α-SnO (P4/nmm), sheet, 2 layers
functional: r2SCAN+D3(BJ)
computed bandgap: 1.23 eV
measured: SnO (P4/nmm): optical gap 4.2 eV (nanostructure, 1 layer, electron energy-loss onset)

(0001) C40 CrSi2 surface (P6_222), 6.3 Å film
functional: AM05
remark: doubtful
computed bandgap: 0.00 eV
measured: bulk CrSi2 (C40, P6222): band gap 0.35 eV (thermal gap, resistivity and Hall effect)

NaLiCl2 (P4/mmm)
functional: r2SCAN
computed bandgap: 6.50 eV

Mo2S3Se (Cm)
functional: HSE06@PBE
computed bandgap: 1.35 eV
measured: Mo2S3Se (alloy, P63/mmc): optical gap 1.79 eV (1 layer, photoluminescence)